Calculated properties

Al2AsSb (space group P3m1), (11-20) surface, 6.3 Å film; PBEsol; theoretical energy band gap: 0.52 eV
orthorhombic BaSO3 (space group Pnma); B3LYP; theoretical energy band gap: 6.51 eV
In4Te2SeS (space group Pm); PBE+D3(BJ); theoretical energy band gap: 0.17 eV
natrite (Na2CO3); HSE06@PBE; theoretical energy band gap: 5.91 eV
B1 NaF; r2SCAN; theoretical energy band gap: 7.13 eV; vs experiment: band gap = 11.5 eV
monoclinic ordered ZnSi0.5Ge0.5N2 (space group Pc); PBE0@PBE; theoretical energy band gap: 4.81 eV
rhombohedral InGaZnO4 (indium gallium zinc oxide) (space group R3m), (11-20)-oriented surface, 6.7 Å film; PBE0+D4; theoretical energy band gap: 3.74 eV; vs experiment: bulk InGaZnO4 (R-3m): band gap = 3.27 eV (powder, optical gap)
HfPdAl (space group F-43m), (110) surface, 10.9 Å film; PBEsol; theoretical energy band gap: 0.00 eV